Nb5Cu4Si4 (space group I4/m) was studied in LDA, where its volume equals 13.8 Å³ per atom. Measurements on Nb5Cu4Si4 (I4/m) find a volume of 14.38 Å³/atom (diffraction). La4Bi2Te (space group I-42d) was studied in r2SCAN+rVV10, where its magnetic moment equals 0.00 μB per atom. dilead oxycarbonate (space group P212121) was studied in r2SCAN+rVV10, where its volume equals 15.1 Å³ per atom. As measured, it has a volume of 15.43 Å³/atom (diffraction). Within r²SCAN, Ba2MnZn2As2O2 (space group I4/mmm) (remark: the magnetic order is undecided) is found to have a magnetic moment of 0.00 μB per atom. Zr5Ir3 (space group P63/mcm) was studied in r²SCAN, where its volume equals 19.3 Å³ per atom. Experimentally, Zr5Ir3 (P6122) has a volume of 20.09 Å³/atom (diffraction). Within r²SCAN, the (100) facet of LiHgAsO4 (space group Pnma) is found to have an ionization energy of 6.84 eV. Pb7Ni8GeI8O48 (space group P1) was studied in HSE06, where its calculated band gap equals 1.74 eV. The (02-21) facet of Ni3S8 (space group R-3) was studied in r2SCAN+rVV10, where its surface energy equals 0.73 J/m². The (110) facet of zinc-blende magnesium selenide was studied in band alignment in G0W0 (on r2SCAN's bands), where its ionisation energy by G0W0 at the most stable face equals 7.85 eV and its electron affinity by G0W0 equals 3.22 eV. titanium trisulfide (space group P21/m) was studied in r2SCAN+rVV10, where its calculated least direct gap equals 0.50 eV. In the lab, TiS3 (P21/m) shows a band gap of 0.9 eV (77 K, photocurrent spectroscopy). The (001) surface of Sc3In5 (space group Cmmm) was studied in r²SCAN, where its surface energy equals 1.01 J/m². Zr4CuO2 (space group Cmcm) was studied in GGA-PBEsol, where its mean surface energy of the equilibrium shape equals 1.82 J/m², its share of the equilibrium shape on its main form of face equals 21 %, its flatness of the equilibrium shape equals 1.034, its elongation of the equilibrium shape equals 1, its sphericity of the equilibrium shape equals 0.95 and its formation energy of a 5 nm particle equals -1.452 eV per atom.